cubic BaZrO3 by r²SCAN+rVV10 → cell volume per atom 14.8 Å³ per atom; vs experiment: volume 14.73 Å³/atom (diffraction)
MgMnTe2 in P-4m2, no. 115 by r²SCANh → maximum on-site magnetic moment 4.48 Bohr magnetons, magnetic polarization J 0.00 T, energy of the lowest non-ferromagnetic order relative to the ferromagnetic state -35 meV per magnetic atom
WB4 in P63/mmc, no. 194 by r2SCAN → density 9.13 g cm⁻³, formation energy with respect to competing phases 9 meV per atom, energy of cohesion 6.77 eV/atom, density of states at the Fermi energy 0.09 per eV per atom
LuTiSbO6 in P312, no. 149 by Boltzmann equation in r²SCAN → off-diagonal share of the lattice thermal conductivity at 300 K from r2SCAN Boltzmann transport 2.00 %, κL anisotropy (max/min) at 300 K from the r²SCAN phonon BTE 1.13, lowest directional κL at 300 K (r2SCAN) 8.05 W/(m K), average phonon broadening relative to mode frequency at 300 K from the BTE with the r2SCAN functional 1.60 %, directionally averaged lattice thermal conductivity κL at 300 K from the r2SCAN phonon BTE 8.74 W/(m K)
In4Se in I4/m, no. 87, (210)-oriented surface by r²SCAN+rVV10 → vacuum work function 3.96 eV
KPb4S5 in C2/m, no. 12 by r²SCAN+rVV10 → magnetization M 0.00 μB/atom
Hf3C2As in P63/mmc, no. 194, wavelength: 550, thickness: 10 by r²SCAN, for the best-conducting or the mean polarisation (remark: above a zero of ε1 at 1.33 eV that is too damped to count) → Epl of the lowest plasmon mode (best-conducting or average polarization) 20.93 eV
Li8CoO6 in P63cm, no. 185 by r²SCAN+U → G 52 GPa, Young's modulus E 128 GPa
Ag3V2O8 in P-1, no. 2 by Boltzmann equation in the hybrid HSE06 → relative coherence contribution to the lattice thermal conductivity at 300 K (BTE, HSE06) 6.26 %, mean relative phonon linewidth at 300 K (HSE06) 2.5 %
filled skutterudite CaFe4Sb12 by r²SCAN+DMFT at 600 K with no U on the anions and a fixed double counting, paramagnetic, from the conductivity under 0.5 eV → plasma energy from the DMFT conductivity integrated up to 0.5 eV 2.21 eV
HfTiCN in R3m, no. 160 by r²SCAN+rVV10 → energy width of the hyperbolic regime 0.00 eV, C*ab 12, lightness in CIE L*a*b* colour space 56, a* value 7, b* color value (+ yellow, − blue) -10, smallest principal value of ħω_p 6.16 eV
AgMg2GaTe4 in I-42m, no. 121 by Boltzmann equation in r²SCAN → off-diagonal share of the lattice thermal conductivity at 300 K from r2SCAN Boltzmann transport 2.72 %, κL anisotropy (max/min) at 300 K from the r²SCAN phonon BTE 1.01, smallest principal value of the lattice thermal conductivity tensor at 300 K from the Boltzmann transport equation with r²SCAN 2.70 W/(m K), mode-averaged phonon linewidth normalized by frequency at 300 K with the r2SCAN meta-GGA 1.5 %, directionally averaged lattice thermal conductivity κL at 300 K from the r2SCAN phonon BTE 2.71 W/(m K)
SiSe2 in I-42d, (100) surface by r²SCAN+rVV10 → surface formation energy 0.81 J m-2
chalcopyrite MgSiAs2 by derived from AMSET without the carriers' screening of phonons (r²SCAN's bands fitted to HSE06's, with spin-orbit coupling), and from the phonons' Boltzmann equation (r²SCAN) → peak n-type ZT at 600 K with the lattice thermal conductivity scaled from 300 K 0.101
CsPO3 in P21/c, no. 14 by AMSET without the carriers' screening of phonons (r²SCAN's bands fitted to HSE06's, with spin-orbit coupling) → Fröhlich scattering fraction for electrons in the impurity-free crystal at 900 K 97 %, AMSET peak σS² along the most favourable axis divided by σS² along the least favourable axis at equal n-type doping and 900 K 1.0, (S²σ)_max along the best-performing axis (n-type, T = 900 K, AMSET) 1.5 μW/(cm K²), electrical conductivity at an electron concentration of 10¹⁹ cm⁻³ and 900 K (AMSET) 6 S/cm, electron mobility at n = 10¹⁹ cm⁻³ and 900 K (AMSET) 4 cm2/V·s
TiTa6W5 in Immm, (123) surface by r2SCAN → vacuum work function 4.82 eV